compound	symmetry	functional	remark	result	expt.
spinel LiO<sub>4</sub>V<sub>2</sub>	-	r²SCAN+U	the magnetic order is undecided	highest magnetic moment on any atom 1.38 μ_B; FM stabilisation energy against the most favourable competing order 3.6 meV per magnetic atom	-
AgGdMg<sub>8</sub>	No. 11	r²SCAN	the magnetic order is undecided	highest magnetic moment on any atom 7.52 μ_B; spontaneous magnetization 0.00 T; magnitude of the spin polarization at the Fermi level 0.0 %; FM stabilisation energy against the most favourable competing order -1 meV per magnetic atom	-
BrF<sub>5</sub>Mo<sub>2</sub>	No. 8	r²SCAN+rVV10	-	highest magnetic moment on any atom 1.22 μ_B; spontaneous magnetization 0.00 T; FM stabilisation energy against the most favourable competing order -224 meV per magnetic atom	-
CuLi<sub>2</sub>O<sub>2</sub>	No. 15	r²SCAN	-	highest magnetic moment on any atom 0.63 μ_B; spontaneous magnetization 0.00 T; FM stabilisation energy against the most favourable competing order -2 meV per magnetic atom	CuLi2O2 (Immm): saturation moment per atom 0.198 μB (single crystal, in a saturating field, 1.45 K, pulsed-field magnetization to 60 T); CuLi2O2 (orthorhombic Immm): ordered moment 0.96 μB (for Cu, powder neutron diffraction)
MnO<sub>3</sub>Te	No. 62	r²SCAN+U+rVV10	-	highest magnetic moment on any atom 4.25 μ_B; spontaneous magnetization 0.00 T; FM stabilisation energy against the most favourable competing order -20 meV per magnetic atom	-
La2MnPdO6	P21/c	r²SCAN+U	-	highest magnetic moment on any atom 3.76 μ_B; spontaneous magnetization 0.00 T	-
F<sub>7</sub>V<sub>2</sub>	No. 15	r²SCAN+U	-	highest magnetic moment on any atom 1.52 μ_B; spontaneous magnetization 0.00 T; FM stabilisation energy against the most favourable competing order -1 meV per magnetic atom	-
eskolaite (Cr<sub>2</sub>O<sub>3</sub>)	-	PBE	-	highest magnetic moment on any atom 2.22 μ_B; spontaneous magnetization 0.00 T; FM stabilisation energy against the most favourable competing order -124.5 meV per magnetic atom	ordered moment 2.76 μB (corundum, for Cr, extrapolated to 0 K)
tetragonal spinel CoMn<sub>2</sub>O<sub>4</sub>	-	PBE	-	highest magnetic moment on any atom 3.23 μ_B; spontaneous magnetization 0.78 T; magnitude of the spin polarization at the Fermi level 89 %; FM stabilisation energy against the most favourable competing order -202 meV per magnetic atom	CoMn2O4 (spinel): saturation moment per atom 0.014 μB (4 K)
MnO<sub>2</sub>Rb	No. 12	r²SCAN+U+rVV10	-	highest magnetic moment on any atom 3.35 μ_B; spontaneous magnetization 0.00 T; FM stabilisation energy against the most favourable competing order -38 meV per magnetic atom	-
F<sub>6</sub>VZr	No. 148	r²SCAN+rVV10	-	highest magnetic moment on any atom 2.23 μ_B; spontaneous magnetization 0.00 T; FM stabilisation energy against the most favourable competing order -1 meV per magnetic atom	-
FeHSiZr	No. 123	r²SCAN	-	highest magnetic moment on any atom 2.60 μ_B; spontaneous magnetization 0.00 T; magnitude of the spin polarization at the Fermi level 0.0 %; FM stabilisation energy against the most favourable competing order -16.1 meV per magnetic atom	-
Mn<sub>4</sub>O<sub>8</sub>Sr	No. 87	PBE+U	-	highest magnetic moment on any atom 3.16 μ_B; spontaneous magnetization 1.12 T; magnitude of the spin polarization at the Fermi level 100 %; FM stabilisation energy against the most favourable competing order 12 meV per magnetic atom	-
MnNb<sub>2</sub>O<sub>7</sub>	No. 15	PBEsol	-	highest magnetic moment on any atom 2.27 μ_B; spontaneous magnetization 0.00 T; FM stabilisation energy against the most favourable competing order -24 meV per magnetic atom	-
Cs2FeTiO4	I-4	r²SCAN+U	-	highest magnetic moment on any atom 3.31 μ_B; spontaneous magnetization 0.00 T; FM stabilisation energy against the most favourable competing order -1.1 meV per magnetic atom	-
GdTiSi	P4/nmm	r²SCAN+rVV10	-	highest magnetic moment on any atom 7.31 μ_B; spontaneous magnetization 0.00 T; magnitude of the spin polarization at the Fermi level 0.0 %; FM stabilisation energy against the most favourable competing order -15 meV per magnetic atom	-